r2SCAN+rVV10 predicts that CuC3N3H4Cl (P-1) has a shear modulus of 11 GPa and a Young's modulus of 28 GPa.

G0W0 with spin-orbit coupling predicts that cubic zirconium tungsten nitride (Zr$_{3}$WN$_{6}$) (Ia$\bar{3}$) has a calculated band gap of 1.67 eV.

r2SCAN meta-GGA predicts that the neutral Va$_{\mathrm{Cu}}$ defect in triclinic copper molybdenum selenide (Cu$_{2}$Mo$_{3}$Se$_{4}$) (P$\bar{1}$) has a change of the net moment by a vacancy of 0.00 μB.

r2SCAN meta-GGA gives interstitial Mg in Mo5B3 (I4/mcm) a change of the cell's net moment with one Mg atom added of 0.00 μB.

r2SCAN+rVV10 gives AgMg2InSe4 (Pmn21) a magnetic moment of 0.00 μB/atom.

r2SCAN+rVV10 gives orthorhombic barium monosilicide (Cmcm) an elongation of the equilibrium shape of 1.28, a flatness of the equilibrium shape of 1.34, a share of the equilibrium shape on its main form of face of 48 %, a mean surface energy of the equilibrium shape of 0.549 J/m², a formation energy of a 5 nm particle of -0.408 eV per atom and a sphericity of the equilibrium shape of 0.85.

r2SCAN meta-GGA predicts that rhombohedral yttrium magnesium oxide (Y$_{2}$MgO) (R$\bar{3}$m) has a volume of 21.4 Å³/atom.

r2SCAN meta-GGA predicts that Ruddlesden–Popper BaLa$_{2}$In$_{2}$O$_{7}$ has a volume of 15.3 Å³/atom. In experiments on it, the volume is 15.18 Å³/atom (diffraction).